Computed values

| formula | space group | system | method | remark | result | experiment |
|---|---|---|---|---|---|---|
| CoNi2Cu | I-4m2 | - | EAM (force field) | - | bulk modulus B0 168 GPa | - |
| PbHgSSe | R3m | - | DFT (PBEsol) | - | length of lattice vector a 4.115 angstrom; unit cell dimension c 19.76 angstrom; ρ_calc 8.916 g/cm^3; mean nearest-neighbor separation 2.837 angstrom; shortest center-to-vertex distance in the Se coordination polyhedron 2.852 angstrom; first-shell Se bond distance (max.) 3.012 angstrom | - |
| Nb3Si | I-4 | -2.25% biaxial strain in the (001) plane | DFT (PBE) | - | length of lattice vector a 10.07 angstrom; unit cell dimension c 5.258 angstrom; ρ_calc 7.638 g/cm^3; mean nearest-neighbor separation 2.574 angstrom; shortest center-to-vertex distance in the Si coordination polyhedron 2.584 angstrom; first-shell Si bond distance (max.) 3.141 angstrom | unstrained Nb3Si (Ti3P type, P42/n): density = 7.53 g/cm³ |
| Bi2PCl | P3m1 | - | hybrid DFT (HSE06) | - | theoretical electronic band gap 0.00 eV | - |
| BaSrSi4 | I-4m2 | +1.5% biaxial strain in the (001) plane | DFT (PBEsol) | - | atomic volume 24.0 Å^3/atom | - |
| ordered Sn0.25Si0.75 | Fmm2 | -1.5% biaxial strain in the (010) plane | DFT (PBE) | - | lowest zone-centre optic mode frequency (negative when imaginary) 91.55 1/cm | - |
| Ba2FeTaO6 | P4/mmm | - | DFT (PBE) | not the ground state | heat of formation -2.53 eV/atom | - |
| Co | I4/mmm | - | DFT (PBE) | - | DOS within ~0.2 eV of EF 1.211 states/eV per atom; mean Fermi speed 3.684 10⁵ m/s; DOS spin polarization near EF -76.46 %; max. atomic spin moment ms 1.751 μB | Co (phase not stated): ordered moment = 1.71 μB (for Co, spin moment, 3d plus 4s, neutron diffraction) |
| Mn2FeNi3 | Pmmm | +2.25% shear strain between [010] and [100] | DFT (PBEsol) | - | DOS within ~0.2 eV of EF 0.999 states/eV per atom; DOS spin polarization near EF -22.94 %; max. atomic spin moment ms 3.269 μB; energy relative to the unstrained structure 2.161 meV per atom; τ_shear 2.691 GPa | - |
| NiAu2O4 | I4_1/a | - | revPBE | doubtful | DOS within ~0.4 eV of EF 0.399 states/eV per atom | - |
| InSbTe2Se | - | sheet, on the lattice of BiSbTe2Se | r²SCAN+D3(BJ)-ATM | - | theoretical electronic band gap 0.55 eV | - |
| C15 ZrW2 | - | - | PET-OMat-S (machine-learned potential) | - | atomic volume 18.8 Å^3/atom | volume = 18.51 Å³/atom (diffraction) |
| ordered Sn0.375Ge0.375Si0.25 | P3m1 | - | SevenNet-0 (machine-learned potential) | - | G_VRH 14.03 GPa; Hill-averaged Young's modulus 38.34 GPa; C11 64.40 GPa; C12 37.22 GPa; C13 37.02 GPa; C33 81.82 GPa | - |
| Zr2Sb2TeSe | P21/m | at 3 GPa | DFT (PBEsol) | - | atomic volume 22.5 Å^3/atom | - |
| C | Ia-3 | +1.2% biaxial strain in the (110) plane | SCC-DFTB (tight binding) | - | atomic volume 5.7 Å^3/atom | unstrained C (Fd-3m): volume = 5.67 Å³/atom (283 K, diffraction) |
| WSi2 | P6_422 | on the lattice of TaSi2 | DFT (PBE) | - | mean nearest-neighbor separation 2.593 angstrom; average W-site bond length (10 nearest neighbors) 2.708 angstrom | - |